Crystal	Symmetry	Functional	Second-order elastic constant C44 [GPa]	Second-order elastic constant C66 [GPa]	observed
GaP	-	r2SCAN	73.3	73.3	C44 70.5 GPa (single crystal, 298 K)
Ca2Fe2O5	Pnma, #62	r2SCAN	68.0	64.3	-
A7 Sb	-	r2SCAN	30.0	35.7	C44 39.3 GPa (single crystal, 295 K), C66 34.2 GPa (single crystal, ultrasonic pulse echo)